Simulation summary

| compound | space group | functional | cell volume per atom [Å³ per atom] | lab value |
|---|---|---|---|---|
| O3Sb2 | Pmn21 | DFT-PBE | 20.9 | O3Sb2 (Fd-3m): volume = 17.17 Å³/atom (diffraction) |
| Ag2TcBr6 | R-3 | r2SCAN+rVV10 | 26.3 | - |
| EuGe2Ir | Cmcm | DFT (r2SCAN) | 20.5 | - |
| FeI2 | P42/nmc | r2SCAN+rVV10 | 36.0 | - |